tetragonal ordered CdSn0.5Si0.5P2 [I-4], cell parameters taken from Hg2SnSiP4 by HSE06 => theoretical E_g (direct) 1.996 eV
monoclinic ordered PbZnSe1.5Te0.5 [Cm] by LDA => theoretical E_g (direct) 0.804 eV
Ga2BP3 [I-4m2], on the lattice of Al2BP3 by mBJ => theoretical E_g (direct) 1.515 eV
monoclinic Mg2Zn4S3Se3 [P2/m], cell parameters taken from Mg2Cd4S3Se3 by HSE06 => theoretical E_g (direct) 1.129 eV
tetragonal bismuth tantalum oxide BiTaO4 [I41/amd], cell parameters taken from BiVO4 by HSE06 => theoretical E_g (direct) 4.236 eV; vs lab value: unstrained BiTaO4 (P-1): band gap = 3.06 eV (powder, UV-vis diffuse reflectance)
tetragonal barium platinum oxide Ba3PtO4 [I4/mmm], -0.5% isotropic strain within the (001) plane by r2SCAN+SOC => theoretical E_g (direct) 1.943 eV
Sc2BiSbO8 [Immm] by HISS+SOC => theoretical E_g (direct) 3.479 eV, directionally averaged hole effective mass (harmonic mean) 1.527 m₀
cinnabar (HgS), strained +1.5% in shear between [0001] and [1-100] by r2SCAN+D3(BJ) => theoretical E_g (direct) 1.760 eV; vs lab value: unstrained HgS (α (cinnabar, hexagonal), P3121): band gap = 2.0 eV
tetragonal rubidium sodium magnesium selenide RbNaMgSe2 [I-4m2], cell parameters taken from RbNaCdSe2 by PBEsol => theoretical E_g (direct) 2.051 eV
trigonal Al2BP2As [P3m1] by PBEsol+D3(BJ) => theoretical E_g (direct) 1.273 eV
trigonal Mg2SiO4 [P-3m1], +1% isotropic strain within the (0001) plane by DSH => theoretical E_g (direct) 8.709 eV; vs lab value: unstrained Mg2SiO4 (forsterite, Pnma): band gap = 8.7 eV (300 K, normal-incidence specular reflectance)
rhombohedral SnGeBi2Te5 [R3m], +0.8% axial strain in the [1-100] direction by HSE06 => theoretical E_g (direct) 0.440 eV
tetragonal sodium cadmium tin selenide Na2CdSnSe4 [I-4] by HSE06 => theoretical E_g (direct) 2.308 eV
rhombohedral Ga7P3As3Sb [R3m], +1.2% axial strain in the [0001] direction by HSE06 => theoretical E_g (direct) 0.508 eV
hexagonal barium magnesium telluride BaMg3Te4 [P63/mmc] by optB88-vdW => theoretical E_g (direct) 0.820 eV
CuAlBr4 [I-4] by HSE06 => theoretical E_g (direct) 4.195 eV; vs lab value: CuAlBr4 (P-42c): optical gap = 4.39 eV (powder, diffuse reflectance onset)
orthorhombic Ga3PAsSb [C2221], cell parameters taken from Al3PAsSb by PBE0+SOC => theoretical E_g (direct) 1.759 eV
KBrCl2 [R-3m] by LDA => theoretical E_g (direct) 2.396 eV
cubic ordered GaP0.875As0.125 [F-43m] by HSE06 => theoretical E_g (direct) 2.120 eV
rhombohedral ordered In0.4Ga0.6P0.8Sb0.2 [R3m] by HSE06 => theoretical E_g (direct) 0.304 eV
tetragonal yttrium scandium vanadium oxide YScV2O8 [I-4] by HSE06 => theoretical E_g (direct) 4.144 eV
tetragonal LaPbO2Br [I4mm], -1% isotropic strain within the (001) plane by WC => theoretical E_g (direct) 3.118 eV
Au3NbTe4 [P-43m], -3% biaxial strain in the (110) plane by SCAN => theoretical E_g (direct) 1.173 eV
orthorhombic ordered In0.2Ga0.4Al0.4P [Imm2] by HSE06 => theoretical E_g (direct) 2.145 eV